First-principles data

K (space group P63/mmc), (010) surface
functional: DFT-r2SCAN
electron work function: 2.4 eV
measured: K (Im-3m): work function 2.3 eV

CaBe3TeO7 (space group P63mc, hexagonal)
functional: DFT-r2SCAN
elastic shear modulus: 99 GPa
Young's modulus E: 244 GPa

vanadium pentoxide (space group P21/m, monoclinic)
functional: r2SCAN+U+rVV10
mean atomic volume: 12 Å³ per atom
measured: V2O5 (Pmmn): volume 12.91 Å³/atom (diffraction)

Y3AgCuAuTe6 (space group P3), temperature: 900, bands: hse06, carriers: holes, doping: 19
functional: perturbation theory (r2SCAN)
clamped-ion permittivity ε∞ used for AMSET transport calculations: 10.6

ordered In0.5Ga0.5Pb (space group P2/c, monoclinic)
functional: isotropic Eliashberg theory in PBEsol
superconducting Tc within the isotropic approximation to Eliashberg theory: 5.0 K

Na3CaNb4O12 (space group Pm, monoclinic)
functional: r2SCAN+rVV10, from the Fermi surface
mean intraband plasma frequency: 2.78 eV

Na2LiMgB6C6 (space group R3, rhombohedral)
functional: DFT-r2SCAN
formation energy: -0.2 eV per atom

AlSiSe (space group R-3m, rhombohedral)
functional: r2SCAN+D4
elastic shear modulus: 23 GPa
Young's modulus E: 57 GPa

GeSiTe3 (space group R-3, rhombohedral), temperature: 600, bands: hse06, carriers: electrons, doping: 19
functional: strained cells' stresses (r2SCAN+rVV10)
longitudinal elastic constant cl (input to AMSET): 32 GPa

NaLiB2C2 (space group Pbam, orthorhombic)
functional: DFT-r2SCAN
calculated density: 2.38 g cm⁻³
E_hull (compound itself excluded from the hull): 111 meV atom⁻¹
cohesive energy: 5.23 eV per atom
density of states at the Fermi level: 0.08 per eV per atom

PrFeO4 (space group P2/c, monoclinic)
functional: DFT-r2SCAN
calculated density: 5.88 g cm⁻³

Sc2Mg12N3 (space group P-3m1)
functional: DFT-PBEsol
elastic shear modulus: 31 GPa
Young's modulus E: 79 GPa

ordered Mg0.25Hg0.75 (space group Pm-3m, cubic)
functional: DFT-r2SCAN
calculated density: 11.68 g cm⁻³
E_hull (compound itself excluded from the hull): 50 meV atom⁻¹
cohesive energy: 0.83 eV per atom
density of states at the Fermi level: 0.33 per eV per atom

NaCaLa(O2)F4 (space group Cm, monoclinic)
functional: DFT-PBEsol
formation energy: -3.1 eV per atom

stannite Cu2ZnSiTe4 (space group I-42m)
functional: r2SCAN+rVV10
magnetic moment: 0.0 μB per atom

LaMgAlS4 (space group Imma, orthorhombic)
functional: DFT-r2SCAN
calculated density: 3.26 g cm⁻³
E_hull (compound itself excluded from the hull): 185 meV atom⁻¹
cohesive energy: 4.68 eV per atom